Computed values

- ε-iron monosilicide: DFT-PBEsol volume 10.8 Å³/atom
- GeZrO3 [Amm2]: DFT-PBE mean electron mass 0.60 m_e
- KLaSi4 [Pmmm]: DFT-PBE density of states within about 0.2 eV of the Fermi level 0.465 states/eV per atom
- AgCrTe2 [P-3m1]: vdW-DF-cx energy of formation -0.04 eV/atom
- ordered Ge0.625Si0.375 [P3m1]: GW (G0W0@PBEsol) computed band gap 0.80 eV
- HfSnSe4 [Cmmm]: DFT (LDA) volume 25.8 Å³/atom
- Fe2PtNi [Cmmm], under biaxial strain of -3% in the (010) plane: DFT-PBE density of states within about 0.2 eV of the Fermi level 0.661 states/eV per atom, spin polarisation near the Fermi level -29.48 %, largest spin moment on one atom 2.676 μB
- TaTi2C2Si [P-6m2], [11-20] axis strained uniaxially by +0.8%: DFT (LDA) density of states within about 0.4 eV of the Fermi level 0.353 states/eV per atom, energy relative to the unstrained cell 0.426 meV/atom, uniaxial stress, positive in tension 2.012 GPa
- Si7C [P-43m], under biaxial strain of -0.8% in the (111) plane: GFN1-xTB (tight binding) density of states within about 0.2 eV of the Fermi level 0.144 states/eV per atom, energy relative to the unstrained cell 1.705 meV/atom, mean in-plane stress, positive in tension -1.768 GPa
- KBi2 [Fd-3m], +2.4% biaxial strain in the (001) plane: rSCAN (remark: doubtful) density of states within about 0.2 eV of the Fermi level 0.583 states/eV per atom
- LiNbS3 [R3c]: DFT-PBEsol (remark: without LO-TO splitting) top optical phonon 446 cm-1
- CdSnF6 [R-3], under biaxial strain of +4.5% in the (0001) plane: PET-MAD-S 1.6 (machine-learned potential) (remark: doubtful: it relaxed to a cell whose proportions differ from the given one's by over 8%) volume 15.8 Å³/atom; vs observed: unstrained CdSnF6 (R-3): volume 15.06 Å³/atom (diffraction)
- WMoGe2Si2 [Amm2], under biaxial strain of -0.5% in the (001) plane: PET-MAD-S 1.6 (machine-learned potential) energy relative to the unstrained cell 0.920 meV/atom, mean in-plane stress, positive in tension -2.094 GPa
- B3NP2 [P3m1], +1.5% uniaxial strain along [11-20]: DFT-PBE lattice constant a 3.018 Å, lattice constant c 15.01 Å, density 3.011 g/cm³, mean distance to the nearest neighbour 1.772 Å, shortest distance from P to its first shell of neighbours 1.880 Å, longest distance from P to its first shell of neighbours 1.975 Å
- Si2CO6 [C2], [010] axis strained uniaxially by +1.2%: HSE06@PBE computed smallest direct gap 8.571 eV
- TiSiC2 [P3m1]: PET-OMat-S (machine-learned potential) energy of formation -0.11 eV/atom
- MgFeO2 [Pmmm], biaxially strained by +1% in the (001) plane, cell otherwise fixed: DFT-PBE net moment 0.00 μB/atom
- ordered Si0.25Ge0.75 [P-6m2]: DFT-PBEsol volume 22.2 Å³/atom
- InBPSb [P3m1]: LAK (remark: doubtful: it includes the strain energy of another functional's geometry) energy of formation 0.14 eV/atom
- TiCoCu2 [Pmmm], -0.75% uniaxial strain along [100]: DFT-PBE volume 12.5 Å³/atom
- BaLaZn2Ge2 [P-6m2]: MACE-MPA-0 (machine-learned potential) volume 25.7 Å³/atom
- In3Na5O4 [C2/m]: DFT-PBE lattice constant a 8.472 Å, lattice constant b 8.506 Å, lattice constant c 6.515 Å, density 3.871 g/cm³, mean distance to the nearest neighbour 2.269 Å, β of the conventional cell 107.0 °
- HfSiC2 [R3m]: DFT (r2SCAN) (remark: without LO-TO splitting) top optical phonon 794 cm-1
- cubic barium metastannate: DFT-PBEsol (remark: doubtful) hole mass (harmonic mean over directions) 0.971 m_e